Simulation summary

compound & symmetry & system & method & remark & calculated lowest direct bandgap [eV] & measured \\
\hline
n = 2 Ruddlesden–Popper Sr$_{3}$Ti$_{2}$O$_{7}$ & - & r2SCAN-optimized structure & CAM-B3LYP & - & 6.74 & - \\
PrScO$_{3}$ & Pnma, #62 & - & BLYP & 4f levels left out & 4.25 & band gap 4.74 eV \\
orthorhombic GeS & Pnma & on the r2SCAN+rVV10 structure & hybrid DFT (HSE06) & - & 1.70 & smallest direct gap 1.6 eV (single crystal, room-temperature absorption) \\
Th$_{2}$Se$_{5}$ & Pbcn, #60 & - & HSEsol & - & 1.46 & - \\
TaCl$_{4}$ & C2/m, #12 & - & r²SCANh & - & 2.14 & - \\
zincblende AlP & - & - & BEEF-vdW & - & 3.31 & smallest direct gap 3.6 eV (298 K, at zone centre) \\
TaCl$_{5}$ & C2/m, #12 & - & HSE06, corrected for spin-orbit coupling & - & 4.09 & - \\
Ba$_{6}$SbB$_{3}$S$_{12}$ & P2$_{1}$/c, #14 & - & AM05 & - & 2.45 & - \\
CsYTe$_{3}$O$_{8}$ & R$\bar{3}$, #148 & - & BLYP & - & 3.46 & - \\
Ga$_{2}$SnGeS$_{6}$ & Fdd2, #43 & - & AM05 & - & 1.14 & - \\
zincblende CdS & F$\bar{4}$3m, #216 & - & BEEF-vdW & - & 1.10 & band gap 2.4 eV (sphalerite) \\
NaInSe$_{2}$ & R$\bar{3}$m, #166 & r2SCAN-optimized structure & G0W0 from r²SCAN & - & 2.46 & - \\
TlCl & Pm-3m & - & rev-vdW-DF2 & - & 2.03 & smallest direct gap 3.42 eV \\
Tl$_{6}$SeI$_{4}$ & P4/mnc, #128 & - & HSEsol & - & 1.83 & band gap 1.86 eV (tetragonal, direct) \\
ferroelectric LiTaO$_{3}$ & - & r2SCAN-optimized structure & G0W0 from r²SCAN & - & 5.96 & smallest direct gap 4.9 eV (298 K) \\
ErBiW$_{2}$O$_{9}$ & Pnma, #62 & r2SCAN-optimized structure & HISS & 4f levels left out & 4.94 & - \\
NaSmP2S6 & P21/c & - & HSE06+D3 & 4f levels left out & 3.89 & - \\
alpha-LiIO$_{3}$ & - & - & RPBE & - & 4.13 & - \\
BaHgS$_{2}$ & Pmc2$_{1}$, #26 & geometry optimized at the r²SCAN+rVV10 level & QSGW & - & 2.65 & - \\
KSb & P2$_{1}$/c, #14 & geometry optimized at the r²SCAN+rVV10 level & DD-RSH-CAM with spin-orbit coupling & - & 1.45 & band gap 0.9 eV \\
α-Sb$_{5}$O$_{7}$I & - & - & PBE0 & - & 4.43 & optical gap 3.3 eV (2MC, single crystal, 298 K, optical absorption edge) \\
CsSbS$_{2}$ & P2$_{1}$/c, #14 & - & DFT (LDA) & - & 1.89 & - \\
antifluorite Na$_{2}$Se & Fm$\bar{3}$m, #225 & geometry optimized at the r²SCAN+rVV10 level & G0W0 from PBE & - & 3.84 & - \\
BaSnS2 & P21/c & on the r2SCAN+rVV10 structure & G0W0 from r²SCAN & - & 2.95 & band gap 2.4 eV (monoclinic) \\
Pb$_{3}$(B$_{3}$O$_{7}$)(NO$_{3}$) & Pnma, #62 & r2SCAN-optimized structure & G0W0 from PBE & - & 5.57 & - \\
kamiokite (Fe$_{2}$Mo$_{3}$O$_{8}$) & - & geometry: r2SCAN+U & PBE0 & - & 2.77 & band gap 1.08 eV (300 K, ellipsometry) \\
CuBa2TeO6 & No. 12 & on the r2SCAN structure & PBE0 & - & 4.32 & - \\
NaAsSe$_{2}$ & Pbca, #61 & - & PBE+D3 & - & 1.02 & NaAsSe2 (Pc): band gap 1.75 eV (powder, optical absorption edge) \\
CaI$_{2}$ & P$\bar{3}$m1, #164 & - & HSEsol & - & 5.20 & - \\
Zn$_{2}$MoO$_{4}$(TeO$_{3}$) & P2$_{1}$, #4 & r2SCAN-optimized structure & mBJ & - & 3.99 & - \\
c-Zr3N4 & I-43d & - & SCAN & - & 0.99 & band gap 1.6 eV (cubic (c-Zr3N4)) \\
Pr$_{2}$Te$_{4}$O$_{11}$ & C2/c, #15 & - & B3LYP & 4f levels left out & 5.23 & - \\